crystal	symmetry	method	remark	result	measured
MnCu4Sn	F-43m	r²SCAN	-	largest spin moment within a sphere 4.25 μB	ordered moment 4.7 μB (for Mn, at 22 K, by neutron diffraction)
RbK2Mg2Cl7	#139	r²SCAN+rVV10	-	hole mass (in the ab plane) 3.9 m_e; hole mass (along c) 3.5 m_e	-
Cu2MgSiTe4	I-42m	r²SCAN+rVV10	-	electrons per atom (filled shells, Cu 3d) 9.8; band centre from the valence band top (filled shells, Cu 3d) -2.20 eV; electrons per atom (filled shells, Si 3p) 2.5; electrons per atom (filled shells, Te 5s) 1.8; band centre from the valence band top (filled shells, Te 5s) -11.67 eV; electrons per atom (filled shells, Te 5p) 4.7	-
In4Y2CaSr	R-3m, rhombohedral	r²SCAN	-	mean Bader basin volume (Sr) 19.6 Å³; mean Bader basin volume (Ca) 15.1 Å³; mean Bader basin volume (Y) 19.9 Å³; mean Bader basin volume (In) 38.3 Å³	-
TmAuGe	P63mc	r²SCAN	-	interband ε2 (3 eV) 15; interband ε2 (5 eV) 9.9	-
TaVPd$_4$	C2/m	r²SCAN	-	states at the Fermi level per eV per atom of its element (Ta 5d) 0.58; states at the Fermi level per eV per atom of its element (V 3d) 0.90; states at the Fermi level per eV per atom of its element (Pd 4d) 0.16	-
Sc3IrC4	Immm	r²SCAN	-	interband ε2 (3 eV) 12; interband ε2 (5 eV) 7.7	-
RbPH$_2$Cl$_8$	P$\bar{1}$	r²SCAN+rVV10 shifted to the HSE06 gap	-	onset of direct absorption at 1 per μm 3.54 eV; calculated onset above band gap 0.20 eV; onset of direct absorption at 10 per μm 4.18 eV; direct absorption at 589 nm 0.00 per μm; efficiency of an ideal solar cell 0.5 μm thick by direct absorption 1.0 %	-
Hg$_3$SiTe$_2$F$_6$	C2/m	r²SCAN+rVV10	-	nearest neighbours (Si–F) 1.70 Å; nearest neighbours (Hg–Te) 2.65 Å	-
Ba$_2$Pt$_6$ZnAs	C2/m	r²SCAN	-	permittivity at 633 nm (ε1) 6.3; permittivity at 633 nm (ε2) 20	-
NiPtGa	Pnma	r²SCAN	-	elastic constant (C11) 320 GPa; elastic constant (C12) 167 GPa; elastic constant (C13) 123 GPa; elastic constant (C22) 277 GPa; elastic constant (C23) 213 GPa; elastic constant (C33) 249 GPa	-
Zn$_2$TcBr$_8$	C2/m	r²SCAN+rVV10	-	calculated band gap 1.22 eV	-
ScWCr$_4$	F$\bar{4}$3m	r²SCAN	-	volume 13.6 Å³ per atom	-
TaNb$_2$Sb	P4$_2$/mmc	r²SCAN	-	volume 18.4 Å³ per atom	-
Nd$_2$GdAuO$_6$	P$\bar{1}$	r²SCAN	4f levels left out	energy above hull 1 meV/atom; density 8.27 g/cm³; net moment without the 4f moments of Nd 0.00 μB per formula unit	-
Ba$_2$FeO$_4$	P2$_1$/c	r²SCAN+U	-	field gradient Vzz (Fe) 2.90 ×10²¹ V/m²; field gradient's asymmetry (Fe) 0.14	-